First-principles data

Calculations on w-BN (P63mc) (+1.5% uniaxial strain along [11-20]) with MACE-MPA-0 (machine-learned potential) yield a volume of 5.9 Å3/atom. As measured, unstrained BN (F-43m) has a volume of 5.91 Å³/atom (diffraction).
With SevenNet-0 (machine-learned potential), we obtain for SnNbPb2O6 (P4/mmm) a volume of 14.1 Å3/atom.